{"formula": "bismuthinite (Bi2S3)", "sg": "Pnma", "xc": "TASK", "calculated bandgap energy [eV]": 2.3, "experimental value": "band gap = 1.3 eV (orthorhombic)"}
{"formula": "tetragonal Nb2W2CN", "sg": "I-4m2, No. 119", "xc": "SevenNet-l3i5 (machine-learned potential)", "C44 [GPa]": 60.16, "ν_VRH": 0.336, "polycrystalline longitudinal sound velocity [km s⁻¹]": 4.883, "isotropic aggregate V_S [km s⁻¹]": 2.430, "Debye characteristic temperature from elastic data [K]": 344.5}
{"formula": "monoclinic Ba2CN2Br2", "sg": "C2/m, No. 12", "xc": "r2SCAN+D4", "conduction-band effective mass [mₑ]": 0.44}
{"formula": "monoclinic Rb2Ra2SO2", "sg": "C2/m, No. 12", "xc": "r2SCAN+D4", "ΔE_mix vs. C2/m Rb2Ra2O3 and C2/m Rb2Ra2S3 [meV/atom]": -7.624}
{"formula": "rhombohedral Ru2Ag", "sg": "R32, No. 155", "xc": "PBEsol+DMFT", "largest persistent d-electron local moment in the paramagnet [Bohr magnetons]": 0.361, "largest instantaneous d-electron local moment [Bohr magnetons]": 1.636, "quasiparticle mass enhancement factor m*/m_b": 1.371}
{"formula": "hexagonal TiAl2", "sg": "P6222, No. 180", "xc": "r2SCAN", "density of electronic states g(E) within roughly 0.2 eV on either side of the Fermi level [states/eV per atom]": 1.152}
{"formula": "InGa4P2Sb3", "sg": "I-4m2", "xc": "MACE-MPA-0 (machine-learned potential)", "formation enthalpy [eV/atom]": -0.2}
{"formula": "KSnS3", "sg": "P-1", "case": "-1.5% biaxial strain in the (001) plane", "xc": "r2SCAN", "strain energy per atom [meV/atom]": 1.218, "mean biaxial stress (tension positive) [GPa]": -0.463}
{"formula": "cubic ScCu2Al", "sg": "Fm-3m, No. 225", "xc": "r2SCAN", "lowest zone-center optical phonon frequency (negative if imaginary) [cm-1]": 119.7, "total EPC strength λ": 0.302, "electronic mean free path ℓ at room temperature [nm]": 10.19}
{"formula": "LuScSi2O7", "sg": "C2", "xc": "r2SCAN", "ρ_calc [g/cc]": 4.894, "mean nearest-neighbour distance [Å]": 1.721, "unit cell dimension a [Å]": 6.642, "b lattice parameter [Å]": 8.640, "cell parameter along the c axis [Å]": 4.694, "angle β between the conventional lattice vectors a and c [degrees]": 102.1}
{"formula": "tetragonal V3Cu2", "sg": "I4/mmm, No. 139", "xc": "HISS", "calculated bandgap energy [eV]": 0.0}
{"formula": "HfPdCuSi2", "sg": "I-4m2", "xc": "r2SCAN", "ρλ product along [001] [10⁻¹⁶ Ω m²]": 15.42}
{"formula": "Hf2ZrSSe5", "sg": "Cm", "case": "+1% biaxial strain in the (001) plane", "xc": "rVV10", "remark": "without LO-TO splitting", "maximum zone-center phonon frequency (no LO-TO splitting) [cm-1]": 273}
{"formula": "orthorhombic In2Ga2As3Sb", "sg": "Amm2, No. 38", "xc": "PET-MAD-S 1.6 (machine-learned potential)", "lowest zone-center optical phonon frequency (negative if imaginary) [cm-1]": 40.07}
{"formula": "tetragonal BaGaN", "sg": "P4/nmm, No. 129", "xc": "PBEsol", "formation enthalpy [eV/atom]": -0.5}
{"formula": "trigonal InGaAlN3", "sg": "P3m1, No. 156", "xc": "PBEsol on HSE06 bands with spin–orbit coupling", "orientation-averaged electron mobility at room temperature [cm² V⁻¹ s⁻¹]": 1350, "μ_e in the basal plane at room temperature [cm² V⁻¹ s⁻¹]": 1264, "electron mobility along the c axis at room temperature [cm² V⁻¹ s⁻¹]": 1522, "electron mobility μ_e in the loading direction at room temperature [cm² V⁻¹ s⁻¹]": 1522, "average electron mobility perpendicular to the stress at room temperature [cm² V⁻¹ s⁻¹]": 1264, "p-type carrier mobility at room temperature (orientational average) [cm² V⁻¹ s⁻¹]": 30.50}
{"formula": "YScInN3", "sg": "P2/m", "xc": "MACE-MPA-0 (machine-learned potential)", "remark": "without LO-TO splitting", "maximum zone-center phonon frequency (no LO-TO splitting) [cm-1]": 564}
{"formula": "tetragonal Zr2InAl", "sg": "P4/mmm, No. 123", "xc": "PBEsol", "lowest zone-center optical phonon frequency (negative if imaginary) [cm-1]": 103.0, "phonon-limited basal-plane resistivity at room temperature [uOhm cm]": 16.65, "ρ_ph(300 K) along c [uOhm cm]": 64.70, "total EPC strength λ": 0.446, "electronic mean free path ℓ at room temperature [nm]": 5.842}
{"formula": "tetragonal Sr2AlNbO6", "sg": "P4/mmm, No. 123", "xc": "PBEsol", "remark": "without LO-TO splitting", "maximum zone-center phonon frequency (no LO-TO splitting) [cm-1]": 757}
{"formula": "NaIF", "sg": "I4/mmm", "xc": "r2SCAN+SOC", "average volume per atom [Å³ per atom]": 24}
{"formula": "orthorhombic Li5AgCu4", "sg": "Cmmm, No. 65", "case": "uniaxially strained by -2.25% along [100], zero transverse strain", "xc": "r2SCAN", "mean nearest-neighbour distance [Å]": 2.554, "shortest Cu nearest-neighbour distance [Å]": 2.467, "longest Cu–neighbour distance in the first coordination sphere [Å]": 2.638}
{"formula": "orthorhombic SrLaAgSe3", "sg": "Cmcm, No. 63", "xc": "HSE06", "calculated bandgap energy [eV]": 2.3}
{"formula": "CoRh2Zn", "sg": "Cmmm", "case": "on the lattice of IrRh2Zn", "xc": "r2SCAN", "remark": "doubtful", "lowest zone-center optical phonon frequency (negative if imaginary) [cm-1]": 52.93}
{"formula": "orthorhombic In2SnTeO8", "sg": "Cmmm, No. 65", "xc": "HSE06", "longest Sn–neighbour distance in the first coordination sphere [Å]": 2.143}
{"formula": "rhombohedral Li5Br4F", "sg": "R-3m, No. 166", "xc": "r2SCAN", "lowest zone-center optical phonon frequency (negative if imaginary) [cm-1]": -178.6}
{"formula": "Zn3TiRh4", "sg": "P4/mmm", "xc": "BEEF-vdW", "average volume per atom [Å³ per atom]": 14}
{"formula": "trigonal Rh2In3", "sg": "P-3m1, No. 164", "case": "uniaxial [0001] strain of -1.6%", "xc": "HISS", "calculated bandgap energy [eV]": 0.0}
{"formula": "tetragonal TiMo2Al2", "sg": "P4/mbm, No. 127", "xc": "HSE06", "average volume per atom [Å³ per atom]": 15}
{"formula": "zincblende GaN", "sg": "F-43m, No. 216", "xc": "r2SCAN", "ρ_calc [g/cc]": 6.077, "mean nearest-neighbour distance [Å]": 1.951, "unit cell dimension a [Å]": 4.506, "average nearest-neighbor distance around Ga (CN = 4) [Å]": 1.951, "experimental value": "density = 6.08 g/cm³ (zincblende), a = 4.511 Å (cubic (c-GaN), 300 K)"}
{"formula": "monoclinic Mo3S2Se3Te", "sg": "Cm, No. 8", "xc": "rVV10", "formation enthalpy [eV/atom]": -0.6}
{"formula": "trigonal Ir2Ni", "sg": "P-3m1, No. 164", "case": "uniaxial [11-20] strain of +1%", "xc": "r2SCAN", "unit cell dimension a [Å]": 2.680, "cell parameter along the c axis [Å]": 6.342, "ρ_calc [g/cc]": 18.53, "mean nearest-neighbour distance [Å]": 2.576, "shortest Ni nearest-neighbour distance [Å]": 2.576, "longest Ni–neighbour distance in the first coordination sphere [Å]": 2.707}
{"formula": "hexagonal Mn2N", "sg": "P63/mmc, No. 194", "case": "at p = 6 GPa", "xc": "HSE06", "lowest zone-center optical phonon frequency (negative if imaginary) [cm-1]": 171.9}